r²SCAN gives ordered Sn₀.₅Si₀.₅Se₂ [C2] a conduction-band effective mass of 0.46 mₑ.
GGA-PBE predicts that As1 Ga6 N5 [P31m] (+1.6% equibiaxial strain in (0001), other strain components zero) has a conduction-band effective mass of 0.09 mₑ.
PBE+D3(BJ) gives Sb4S3Se3 [Pm] (+2.4% biaxial strain in the (001) plane, other dimensions held) a conduction-band effective mass of 0.39 mₑ.
r²SCAN predicts that Ge1 O8 Ti1 Zr2 [Cm] (biaxially strained by +2% in the (100) plane) has a conduction-band effective mass of 1.42 mₑ.
GLLB-SC predicts that Cl1 O4 Tl1 [F-43m] has a conduction-band effective mass of 0.88 mₑ.
GGA-PBE predicts that sinoite (Si₂N₂O) (uniaxial [100] strain of +2%) has a conduction-band effective mass of 0.46 mₑ.
SCAN gives SnGeSe2 [Pmn21] (+1.6% biaxial strain in the (010) plane) a conduction-band effective mass of 0.30 mₑ.
LDA gives ordered Cd₀.₇₅Zn₀.₂₅S [P3m1] (biaxially strained by +1.2% in the (0001) plane) a conduction-band effective mass of 0.12 mₑ.
PW91 predicts that O7 Tl4 V2 [P-3m1] (remark: doubtful) has a conduction-band effective mass of 1.26 mₑ.
GGA-PBE predicts that Li4AgF5 [C2/m] (+1.5% biaxial strain in the (001) plane) has a conduction-band effective mass of 0.99 mₑ.
GGA-PBEsol predicts that cubic CsSnBr₃ [Pm-3m] (biaxially strained by +0.5% in the (110) plane) (remark: doubtful: the gap is so narrow that the bands may be inverted) has a conduction-band effective mass of 0.07 mₑ.
GGA-PBEsol predicts that O4 Sc1 Ta1 [P-4m2] (at a pressure of 5 GPa) (remark: doubtful) has a conduction-band effective mass of 0.63 mₑ.
mBJ predicts that As1 Ca1 O6 V1 [Cm] (+1% equibiaxial strain in (001), other strain components zero) (remark: doubtful) has a conduction-band effective mass of 8.06 mₑ.
GGA-PBE predicts that ordered InGa₀.₅Al₀.₅O₃ [R3] has a conduction-band effective mass of 0.22 mₑ.
GGA-PBE predicts that defect chalcopyrite CdGa₂Se₄ (-1.5% equibiaxial strain in (001), other strain components zero) has a conduction-band effective mass of 0.14 mₑ. When unstrained CdGa2Se4 (I-4) is measured, the electron mass is 0.14 m_e (single crystal, 13 K, analysis of measured exciton spectra).
PBE+D3(BJ) gives ordered GaTe₀.₅Se₀.₂₅S₀.₂₅ [P3m1] a conduction-band effective mass of 0.14 mₑ.
r²SCAN predicts that O3 Si1 Zn1 [Pbcm] has a conduction-band effective mass of 0.47 mₑ.
GGA-PBE predicts that Ta2NbSbO10 [Pmm2] has a conduction-band effective mass of 0.59 mₑ.
r²SCAN predicts that O9 Pb3 Sn1 Ti2 [Cmmm] (remark: doubtful) has a conduction-band effective mass of 1.31 mₑ.
GLLB-SC predicts that ZnSO4 [F-43m] (at 6 GPa) has a conduction-band effective mass of 0.54 mₑ.
vdW-DF predicts that WMoSe4 [P-6m2] (-0.8% biaxial strain in the (0001) plane) has a conduction-band effective mass of 0.52 mₑ.
GFN1-xTB (tight binding) gives Ge1 Si6 [R3m] (biaxially strained by +2% in the (0001) plane) a conduction-band effective mass of 0.37 mₑ.
PBE+D3(BJ) gives As1 Li1 O3 [R3m] a conduction-band effective mass of 0.42 mₑ.
PBE+U gives ordered SrHf₀.₅Ti₀.₅O₃ [P4/m] a conduction-band effective mass of 0.65 mₑ.
GGA-PBEsol predicts that InAl7N8 [P3m1] (+2% biaxial strain in the (10-10) plane, other dimensions held) has a conduction-band effective mass of 0.41 mₑ.
PBE+D2 gives wurtzite AlN [P6₃mc] (uniaxial [0001] strain of -1%) a conduction-band effective mass of 0.30 mₑ.
r²SCAN predicts that CdAlGaTe4 [I-4] has a conduction-band effective mass of 0.56 mₑ.
GGA-PBE predicts that cubic double perovskite Ba₂BiSbO₆ (uniaxial [111] strain of +2%) has a conduction-band effective mass of 0.29 mₑ.
optB88-vdW predicts that a freestanding sheet of Sc2 Se1 Te2 (+3% in-plane uniaxial strain perpendicular to the shortest lattice vector) (remark: doubtful) has a conduction-band effective mass of 0.58 mₑ.
r2SCAN+rVV10 gives hexagonal BN a conduction-band effective mass of 0.54 mₑ.
PBE+D3(BJ) gives ordered W₀.₅Mo₀.₅S₁.₅Se₀.₅ [Cm] (biaxially strained by -0.75% in the (100) plane) (remark: doubtful) a conduction-band effective mass of 0.53 mₑ.
LDA gives Sc2Ge2Te5 [P-3m1] a conduction-band effective mass of 0.45 mₑ.